* Ti4GaC2 (space group Cmcm), (021) surface, ending in Ga over Ti: r²SCAN work function 3.87 eV
* β-NiAl, (110) slab, NiAl-terminated, with NiAl beneath: r²SCAN work function 4.84 eV; vs expt.: work function = 4.81 eV (CsCl structure (B2), (110) face, photoemission low-energy cutoff)